{"formula": "rammelsbergite (As₂Ni)", "sg": "Pnnm", "case": "(001) surface, 8.8 Å slab", "xc": "PBE", "vacuum work function [eV]": 4.79}
{"formula": "Nb", "sg": "Im-3m", "case": "(110) surface, 13.8 Å film", "xc": "PBE", "vacuum work function [eV]": 4.61, "lab value": "work function = 4.63 eV ((110) face)"}
{"formula": "ordered Hf₀.₅Ti₀.₅GeSi(110)", "sg": "F222", "case": "8.6 Å slab", "xc": "PBEsol", "vacuum work function [eV]": 4.07}
{"formula": "SSeTi", "sg": "P3m1", "case": "two-dimensional (2D) nanosheet, 5-layer slab", "xc": "r2SCAN+D3(BJ)", "remark": "doubtful", "vacuum work function [eV]": 5.56}
{"formula": "Al₃Pt₂", "case": "(101̄0) thin film, roughly 11 Å in thickness, outermost Al sites occupied by Ti", "xc": "PBE", "vacuum work function [eV]": 4.07}
{"formula": "NiPtSi₂(100)", "sg": "Pmn2₁", "case": "10.6 Å slab", "xc": "PBEsol", "vacuum work function [eV]": 4.95}
{"formula": "InPt₄Sb(010)", "sg": "C2/m", "case": "4.0 Å slab", "xc": "r2SCAN", "vacuum work function [eV]": 4.82}
{"formula": "AgAl₃Cu(112̄0)", "sg": "P3m1", "case": "4.2 Å slab", "xc": "LDA", "vacuum work function [eV]": 4.60}
{"formula": "NbGaC2", "sg": "P-3m1", "case": "(11-20) surface, 7.0 Å film", "xc": "PBE", "vacuum work function [eV]": 4.30}
{"formula": "rock salt NSc(110)", "sg": "Fm3̄m", "case": "11.2 Å slab", "xc": "RPBE", "vacuum work function [eV]": 3.01}
{"formula": "SnGeC2", "case": "neutral Ge vacancy in a sheet, 32-atom cell", "xc": "PBE+D3(BJ)", "vacuum work function [eV]": 4.51}
{"formula": "Al₄TiW(010)", "sg": "Amm2", "case": "7.7 Å slab", "xc": "r2SCAN+SOC", "vacuum work function [eV]": 4.38}
{"formula": "InTi₃", "case": "(0001) thin film, roughly 7 Å in thickness, outermost In sites occupied by Hf", "xc": "r2SCAN+rVV10", "remark": "doubtful", "vacuum work function [eV]": 4.35}
{"formula": "AgLi", "case": "(101̄0) thin film, roughly 8 Å in thickness, outermost Li sites occupied by Cd", "xc": "PBE", "vacuum work function [eV]": 4.06}
{"formula": "ordered In₀.₆Ga₀.₄Sb(100)", "sg": "C2", "case": "5.0 Å slab", "xc": "PBE", "vacuum work function [eV]": 4.05}
{"formula": "Pb", "case": "(0001) thin film, thickness: approx. 12 Å", "xc": "PBEsol", "vacuum work function [eV]": 3.81}